First-principles data

[revPBE] α-Al2O3 (R-3c): optical dielectric constant = 3.28 [experiment: electronic permittivity 3.1 (single crystal, 300 K)]
[r2SCAN] scheelite-type calcium molybdate: optical dielectric constant = 3.74
[r²SCAN0] magnesium tantalate (MgTa2O6) (P4_2/mnm): optical dielectric constant = 4.16
[PBE0] cubic strontium chloride: optical dielectric constant = 2.70 [experiment: electronic permittivity 2.72 (fluorite, low temperature)]
[revPBE] CaCuP2O7 (P2_1/c): optical dielectric constant = 3.49
[r²SCAN+rVV10 with independent particles and G0W0's gap] orthorhombic GeS (Pnma), on the r2SCAN+rVV10 structure: optical dielectric constant = 10.1 [experiment: electronic permittivity 14.8 (along c)]
[r²SCAN+D3] corundum-type Mg4Nb2O9: optical dielectric constant = 3.80
[r²SCAN with independent particles and r²SCAN's gap] t-zirconia, geometry optimized with r2SCAN: optical dielectric constant = 5.09 [experiment: electronic permittivity 4.9 (tetragonal, orientation average)]
[B3LYP] silver dimolybdate (Ag2Mo2O7) (P-1) (remark: it relaxed far from the starting structure): optical dielectric constant = 4.07
[PBEsol] columbite calcium metaniobate, geometry optimized with r2SCAN (remark: on the structure from r²SCAN): optical dielectric constant = 4.73
[HSEsol] T′-Nd2CuO4 (I4/mmm): optical dielectric constant = 4.83
[r²SCAN0] La2MgTiO6 (P21/c): optical dielectric constant = 4.28
[revPBE+D3] tetragonal spinel lithium zinc niobate (P4_322): optical dielectric constant = 4.52
[HSE06+D3] lithium barium fluoride (LiBaF3) (Pm-3m): optical dielectric constant = 2.47
[r2SCAN] melilite-type Ca2ZnSi2O7: optical dielectric constant = 2.87
[r2SCAN] monoclinic lithium carbonate: optical dielectric constant = 2.33